DFT results

With DFT-PBEsol, we obtain for a 2D sheet of GeVS2Se2 (at the lattice parameters of TiVS2Se2) a N(E) within ~0.2 eV of E_F of 0.400 states/eV per atom and an electron spin polarization in an energy window around E_F of 13.87 %.
Calculations on SnInAg in Cm with DFT (LDA) (remark: doubtful) yield a N(E) within ~0.2 eV of E_F of 0.352 states/eV per atom.
Calculations on InAu2As in Pmn21 with PET-OMat-S (machine-learned potential) (remark: without LO-TO splitting) yield a top zone-centre optical mode of 166 cm^-1.
With DFT-PBE, we obtain for Au6Ni7Ge2 in Fd-3m a maximum atom-resolved spin moment of 0.000 μ_B.
With LAK, we obtain for ZrTi3Si8 in C222 a N(E) within ~0.4 eV of E_F of 0.318 states/eV per atom.
Calculations on PbGe2S3 in P-3m1 with PET-MAD-S 1.6 (machine-learned potential) yield a bulk modulus B_0 of 61 GPa.
In the lab, MnCO3 (R-3c) shows a volume of 10.32 Å³/atom (diffraction). Calculations on rhodochrosite (MnCO3) in R-3c with PBE+U yield a volume of 10.7 Å³ per atom.
Calculations on GaSc2Y3N6 in P3m1 (under biaxial strain of -0.8% in the (11-20) plane) with DFT-PBEsol yield a volume of 12.3 Å³ per atom.
With MACE-MPA-0 (machine-learned potential), we obtain for LuYIn2O6 in Imm2 (remark: without LO-TO splitting) a top zone-centre optical mode of 606 cm^-1.
Calculations on bismuth antimonide in R3m with rVV10 yield a lowest optical phonon frequency at Γ (imaginary shown as negative) of 89.78 cm^-1.
Calculations on Cd3S2Se in Cm (under biaxial strain of -0.75% in the (100) plane) with DFT-PBEsol yield a largest Cd–ligand distance in the first coordination shell of 2.628 angstrom and a relative change in the (100) interplanar spacing of 0.923 %.
Calculations on SnTiPb2O6 in Pmm2 with DFT-r2SCAN yield a harmonic average of the effective mass of holes over crystal directions of 0.596 m_0.
With PET-OMat-S (machine-learned potential), we obtain for Re2RbO6 in Fd-3m a polycrystalline shear modulus in the Voigt-Reuss-Hill approximation of 76.06 GPa, a VRH-averaged elastic modulus E of 189.0 GPa, a C11 of 202.5 GPa, a C12 of 82.31 GPa, a C44 of 89.06 GPa and a ν_H of 0.243.
Calculations on InGa5Al2As8 in Cm with HSE06@PBE yield a computed minimum direct band gap of 0.848 eV.
With PBE+D3(BJ), we obtain for Mo2WS6 in P3m1 (uniaxial [11-20] strain of +2%, laterally clamped) (remark: doubtful) a conduction-band effective mass of 0.67 m_0.
When PtFe3 (Pm-3m) is measured, the saturation moment per atom is 2.2 μB (Cu3Au (L1_2) type, ordered, extrapolated to 0 K, magnetization). With DFT-PBEsol, we obtain for L12-ordered PtFe3 a magnetization M of 2.04 μ_B/atom.
Calculations on Hf2Ge2TeO in P4mm with DFT-r2SCAN yield a N(E) within ~0.2 eV of E_F of 0.128 states/eV per atom.
With DFT-PBEsol, we obtain for CuW in P4/nmm (under biaxial strain of +0.8% in the (100) plane) a c-axis length of 5.539 angstrom, a ρ of 14.71 g/cc, an average distance from each atom to its closest neighbor of 2.572 angstrom, a shortest bond length from W to its first coordination sphere of 2.626 angstrom, a largest W–ligand distance in the first coordination shell of 3.202 angstrom and a relative change in the (100) interplanar spacing of -0.898 %.
With mBJ, we obtain for Hg2RbBO3F2 in R32 a conduction-band effective mass of 0.77 m_0.
Calculations on ordered SnS0.75Te0.25 in R-3m with DFT (LDA) yield a volume of 24.8 Å³ per atom.
Experimentally, Ga0.75Al0.25As (alloy, F-43m) has a band gap of 1.81 eV (film, 300 K, direct, reflectivity). Calculations on ordered Ga0.75Al0.25As in Cm (under biaxial strain of -3% in the (010) plane) with HSE06@PBE yield a computed band gap of 1.23 eV.
With DFT (LDA), we obtain for Sb10Te3 in R-3m (remark: doubtful: it includes the strain energy of another functional's geometry) an enthalpy of formation of -0.04 eV/atom.
Calculations on Pb3HfNb2O9 in Cmmm (on the lattice of Pb3HfTi2O9) with DFT-PBEsol yield an average distance from each atom to its closest neighbor of 2.144 angstrom and a mean Nb-site bond distance (CN = 6) of 1.984 angstrom.
Measurements on GaTe (P63/mmc) find a smallest direct gap of 1.45 eV (film, optical transmission). With rSCAN, we obtain for h-gallium telluride a computed minimum direct band gap of 0.951 eV.